First-principles data

Within HSE06, an isolated sheet of rhombohedral germanium monoselenide (1-layer-thick film) is found to have a computed direct band gap of 3.254 eV. As measured, GeSe (Pnma) has a smallest direct gap of 1.52 eV (nanostructure, 4 layers, diffuse reflectance).
Within HSE06@PBE, InGa2P3 [Cmc21] is found to have a computed direct band gap of 1.884 eV.
SnBiSbS4 [R3m] was studied in r²SCAN+rVV10, where its computed direct band gap equals 0.648 eV.
zirconium titanate [P2/c] was studied in r2SCAN, where its computed direct band gap equals 3.294 eV. Experimentally, ZrTiO4 (alloy, Pbcn) has a band gap of 3.65 eV (diffuse reflectance at room temperature).
Pb₅SeTe₄(110) surface [I4/mmm] (9.6 Å thick film) was studied in PBE, where its computed direct band gap equals 0.566 eV.
Within PBEsol, GaAlNP(010) surface [Cm] (5.2 Å thick film) is found to have a computed direct band gap of 1.234 eV.
A sheet of orthorhombic TlF [Pbcm] (2 layers) was studied in HSE06@PBE, where its computed direct band gap equals 4.224 eV.
Within PBE0@PBE, BaMg2P2 [P-3m1] is found to have a computed direct band gap of 3.204 eV.
The (0001) surface of alpha-quartz BeF2 [P3121] (5.3 Å film) was studied in PBE+D3, where its computed direct band gap equals 7.384 eV.
Within r2SCAN, Zn₃SO₂(110) surface [Cmc2₁] (5.1 Å thick film) is found to have a computed direct band gap of 2.494 eV.
An isolated sheet of HfSSe [P2/m] (2 monolayers) was studied in PBE0@PBE, where its computed direct band gap equals 2.118 eV.
Within PBE+D3(BJ), an isolated sheet of AlB₃N₂P₂ [Cm] (2 monolayers) is found to have a computed direct band gap of 2.131 eV.
Within HSE06@PBE, the (100) surface of Mg2SnSiN4 [I-4] (11.8 Å film) is found to have a computed direct band gap of 0.609 eV.
In₂PSb(112̄0) surface [R3m] (6.6 Å thick film) was studied in PBEsol, where its computed direct band gap equals 0.533 eV.
Within LDA, CdI2-type magnesium iodide is found to have a computed direct band gap of 3.572 eV.
HCdOCl(112̄0) surface [P6₃mc] (7.3 Å thick film) was studied in HSE06@PBE, where its computed direct band gap equals 4.609 eV.
Within PW91, InAlN₂(110) surface [I4̄2d] (5.0 Å thick film) is found to have a computed direct band gap of 0.800 eV. As measured, Al0.5In0.5N (alloy, wurtzite, P63mc) has an optical gap of 2.56 eV (film, sputtered on sapphire, degenerate n-type 10^20-10^21 cm-3, Burstein-Moss shifted).
Within PBE0@PBE, Al₄GeO₈ [C2/m] is found to have a computed direct band gap of 6.618 eV.
Within PBE0@PBE, an isolated sheet of HfZrSe₄ [C2/m] (1-layer-thick film) is found to have a computed direct band gap of 1.908 eV.
CdHgSTe(112̄0) surface [R3m] (8.7 Å thick film) was studied in PBE, where its computed direct band gap equals 0.942 eV.
Within PBE, titanium orthosilicate [Pmn2₁] is found to have a computed direct band gap of 1.673 eV.
Within HSE06+D3(BJ), cubic argentous oxide(111) surface (13.6 Å thick film) is found to have a computed direct band gap of 1.376 eV. Measurements on bulk Ag2O (Pn-3m) find a band gap of 1.2 eV (approximate value).
potassium fluoride(001) surface [Fm3̄m] (21.3 Å thick film) was studied in PBEsol, where its computed direct band gap equals 5.323 eV. In the lab, bulk KF (Fm-3m) shows a band gap of 10.8 eV.
Within r2SCAN, GaAl₂P₃(100) surface [Imm2] (5.8 Å thick film) is found to have a computed direct band gap of 0.886 eV.